Experimentally, Li2CdSnS4 (Pmn21) has a volume of 22.48 Å³/atom (296 K, diffraction).
Q: What does DFT-r2SCAN give for Li2CdSnS4 in I-42m, tetragonal?
A: The atomic volume is 22.7 Å³ per atom.

Q: What does vdW-DF2 give for Mg4GeSe5 in I4/m?
A: The atomic volume is 22.9 Å³ per atom.